DFT results

PBE+D3(BJ) gives the (11-20) surface of Ga2AlB2P5 (space group R3m) (3.6 Å film) an ionization potential of 5.3 eV.
vdW-DF-C09 predicts that La₂LiAg₃ (space group #166) has a formation energy of -0.2 eV atom⁻¹.
PET-OMAD-S (machine-learned potential) gives the (0001) surface of hexagonal La2O3 (space group P-3m1) (12.1 Å film) a surface energy σ of 0.5 J/m2.
PBE+D3(BJ) predicts that a neutral S vacancy (next to 3 Hf) in HfZrS4 (space group P-3m1) (24-atom cell) has an average outward breathing displacement of the defect's nearest neighbours of 0.062 Å and a largest displacement magnitude among host-lattice atoms of 0.063 Å.
PBE gives rutile VO₂ (100) (9.2 Å slab) a near-Fermi-level density of states (DOS, window half-width ≈ 0.2 eV) of 0.409 states/eV per atom, a spin polarization near the Fermi level of 97.98 % and a highest spin moment of any atom of 1.002 μ_B.
r2SCAN gives Nb₃CN₂ (010) (space group #38) (4.6 Å slab) a surface energy σ of 3.3 J/m2.
r2SCAN predicts that N substituting for O (site 2 of 6) in CuZnO2 (space group P3m1) (1 in 18) has a cell parameter a of 3.205 Å, a c of 15.49 Å, an average distance from the impurity site to the 4 nearest atoms of 1.920 Å and a volume change per atom of -0.274 %.
PBEsol predicts that a Sn substitutional on Al (Sn_Al) in LiAlS₂ (space group #156) (1 out of 9) has a cell parameter a of 3.813 Å, a c of 6.413 Å, an average distance from the impurity site to the 4 nearest atoms of 2.614 Å and a volume change per atom of 2.460 %.
When Pt2Si (I4/mmm) is measured, the volume is 15.49 Å³/atom (diffraction). PBEsol predicts that Pt2Si (space group I4/mmm) has an average volume per atom of 15 Å^3/atom.
PBE+D3(BJ) predicts that ordered Sb₂Se₀.₅Te₂.₅ (space group #10) has a mean interlayer spacing ⟨d⟩ of 9.907 Å.
r2SCAN gives B₂NAs (010) (space group #12) (6.6 Å slab) an ionization potential of 5.1 eV.
PBE gives the (100) surface of AgCuAl2 (space group Imm2) (4.4 Å film) a surface energy σ of 1.1 J/m2.
LDA predicts that a S substitutional on Se (S_Se) (next to 2 Sc and 2 Zr) in Sc₂ZrAs₂Se₂ (space group #47) (1 out of 8) has a cell parameter a of 5.293 Å, a unit-cell parameter b of 5.287 Å, a c of 5.301 Å, an average distance from the impurity site to the 4 nearest atoms of 2.576 Å and a volume change per atom of -0.736 %.
r2SCAN gives Pb₄S₃O (space group #6) (remark: doubtful: it includes the strain energy of another functional's geometry) a formation energy of -0.7 eV atom⁻¹.
Measurements on WAl5 (δ, hexagonal MoAl5-type) find a density of 5.71 g/cm³ (X-ray). LDA gives WAl₅ (space group #182) a cell parameter a of 4.849 Å, a c of 8.775 Å, a ρ of 5.925 g cm⁻³, a mean nearest-neighbour distance of 2.721 Å and a shortest interatomic contact of 2.718 Å.
PBE gives HfSnO₄ (010) (space group #65) (3.4 Å slab) a vacuum work function of 5.9 eV.
LDA gives wurtzite SiC (101̄0) (film thickness: 13.4 Å, termination: H) a conduction band minimum below the vacuum level of 2.4 eV.
PBEsol gives Ta₂O₅ (010) (space group #65) (13.1 Å slab) (remark: doubtful: it includes the strain energy of another functional's geometry) a surface energy σ of 0.8 J/m2.
PBE predicts that neutral interstitial Cu (Cuᵢ) in Ba₂SbVO₆ (space group #123) (calculated in a cell of 30 atoms) has a near-Fermi-level density of states (DOS, window half-width ≈ 0.4 eV) of 0.300 states/eV per atom, a spin polarization near the Fermi level of 79.22 %, a net spin magnetisation per cell of 4.687 μ_B and a highest spin moment of any atom of 1.226 μ_B.
As measured, undoped HfO2 (phase not stated) has a band gap of 5.8 eV (approximate value). LDA predicts that a F substitutional on O (F_O) in HfO₂ (space group #164) (1 out of 18) has a calculated maximum gap around the Fermi energy of 4.212 eV and a calculated HOMO-LUMO energy gap ΔE_HL of 0.000 eV.
r2SCAN gives CdInGaSe4 (space group I-4) a harmonic mean of the directional hole effective masses of 0.346 m₀, a Voigt–Reuss–Hill shear modulus of 18.80 GPa, a Young's modulus (Voigt–Reuss–Hill average) of 47.69 GPa, an elastic modulus C11 of 49.29 GPa, an elastic modulus C12 of 27.22 GPa and an elastic modulus C13 of 26.63 GPa.
When Ga2O3 (R-3c) is measured, the smallest direct gap is 5.3 eV (α (corundum)). PBE+D4 predicts that α-Ga₂O₃ has a calculated min. direct gap of 2.996 eV.
LAK gives the (001) surface of FeAsS (space group P21/c) (5.3 Å film) (remark: doubtful) an ionization potential of 5.1 eV.
PBE+D3(BJ) gives a neutral H interstitial in γ-GaSe (space group R3m) (28-atom cell, Ga-rich) a formation energy of 1.5 eV.
PBE gives GaAl₂NP₂ (100) (space group #119) (7.3 Å slab) an ionization potential of 5.0 eV.
PBE predicts that TaWN₂ (112̄0) (space group #156) (9.1 Å slab) has a vacuum work function of 4.0 eV.
PBE gives the (010) surface of TiRuO4 (space group Cmmm) (10.0 Å film) a surface energy σ of 0.6 J/m2.
MACE-MPA-0+D3(BJ) (machine-learned potential) gives In₂AlGaO₆ (space group #146) a Debye characteristic temperature from elastic data of 512.1 K.
PBE predicts that ZrTiGe₂Si₂ (100) (space group #5) (8.8 Å slab) has a surface energy σ of 1.4 J/m2.
r2SCAN gives CuO (101) (space group #131) (10.1 Å slab) a surface energy σ of 0.8 J/m2.
LDA gives a neutral Mo monovacancy (V_Mo) in NbMoSe₄ (space group #187) (calculated in a cell of 24 atoms) a near-Fermi-level density of states (DOS, window half-width ≈ 0.4 eV) of 0.738 states/eV per atom.
PBEsol predicts that Mg₄Ge₂SnSiN₈ (space group #1) (remark: doubtful) has a harmonic mean of the directional hole effective masses of 0.627 m₀.